Ba2CuCl6 (space group I4/mmm); SevenNet-0 (machine-learned potential); cell volume per atom 26 Å³/atom
TiNi4Au (space group F-43m), at 2.5 GPa; MACE-MPA-0 (machine-learned potential); cell volume per atom 13 Å³/atom
Ti4Mn3Fe (space group P4/mmm); DFT (PBEsol); cell volume per atom 13 Å³/atom
orthorhombic Hf₂V₂SiGe (space group #42); r2SCAN meta-GGA; cell volume per atom 16 Å³/atom
L12 TiIr₃ (space group #221), external pressure of 2 GPa; DFT-LDA; cell volume per atom 14 Å³/atom [experiment: TiIr3 (Pm-3m) at ambient pressure: volume = 14.21 Å³/atom (diffraction)]
Y3InN2 (space group P63/mmc), at 16 GPa; r2SCAN meta-GGA; cell volume per atom 17 Å³/atom
211 MAX phase Hf₂AlC; optB88-vdW; cell volume per atom 17 Å³/atom
tetragonal LaFe₄Al₈ (space group #139), magnetic moments reversed on every other (110) plane; r2SCAN meta-GGA; cell volume per atom 15 Å³/atom
tetragonal HfNb₂Cu (space group #123); r2SCAN meta-GGA; cell volume per atom 18 Å³/atom
tetragonal Hf₂CN (space group #129); r2SCAN-L; cell volume per atom 12 Å³/atom
cubic CsNaMnH₆ (space group #216); WC; cell volume per atom 16 Å³/atom
tetragonal Sc₂GaAlN₄ (space group #82); DFT (PBEsol); cell volume per atom 12 Å³/atom
trigonal Ru₃CuAl₆ (space group #156); MACE-MPA-0 (machine-learned potential); cell volume per atom 16 Å³/atom
orthorhombic La₂AsSe (space group #69); PET-OMat-S (machine-learned potential); cell volume per atom 29 Å³/atom
D022 VPt₃; DFT (PBEsol); cell volume per atom 14 Å³/atom [experiment: volume = 14.58 Å³/atom (diffraction)]
GeSb (space group R3m); optB88-vdW; cell volume per atom 30 Å³/atom
MgCdS2 (space group P3m1); MS1; cell volume per atom 24 Å³/atom
tetragonal Y₂AuPd₃ (space group #99); HISS; cell volume per atom 20 Å³/atom
ErSeI (space group Pmmn); rVV10 (remark: not the ground state); cell volume per atom 35 Å³/atom
inverse Heusler Mn₂CoGe (space group #216), -0.75% equibiaxial strain in (001); DFT-LDA; cell volume per atom 11 Å³/atom
TaNi6Si (space group P4/mmm); r2SCAN meta-GGA; cell volume per atom 11 Å³/atom
rhombohedral ordered Ba₀.₅Ca₀.₅Zn (space group #160); r2SCAN meta-GGA; cell volume per atom 34 Å³/atom
triclinic PdS₆Br₂ (space group #2); rev-vdW-DF2; cell volume per atom 23 Å³/atom
monoclinic Ni₄AgPdSn₈ (space group #12), -1% equibiaxial strain in (001); HISS; cell volume per atom 19 Å³/atom
AuCu5 (space group Pmmn); DFT (PBEsol); cell volume per atom 13 Å³/atom
cristobalite-type germanium oxide (space group #92), -1.6% uniaxial deformation along [110]; DFT-LDA; cell volume per atom 14 Å³/atom [experiment: unstrained GeO2 (P42/mnm): volume = 9.20 Å³/atom (diffraction)]
cubic V₃PtN (space group #221); DFT (PBEsol); cell volume per atom 12 Å³/atom
trigonal Ga₂Al₂Se₃S (space group #156); DFT-LDA; cell volume per atom 23 Å³/atom
monoclinic In₃Al₃As₄P₂ (space group #8), external pressure of 1 GPa; PET-MAD-S 1.6 (machine-learned potential); cell volume per atom 24 Å³/atom
orthorhombic Ba₃SiI₂ (space group #71); r2SCAN meta-GGA; cell volume per atom 44 Å³/atom [experiment: Ba3SiI2 (Fddd): volume = 43.50 Å³/atom (diffraction)]
stannite Cu₂HgGeS₄ (space group #121), -2% equibiaxial strain in (100); r2SCAN+D3(BJ)-ATM+SOC; cell volume per atom 19 Å³/atom [experiment: unstrained Cu2HgGeS4 (I-42m): volume = 19.84 Å³/atom (diffraction)]
tetragonal SnGe₄S₃Te₂ (space group #107); DFT (PBEsol); cell volume per atom 24 Å³/atom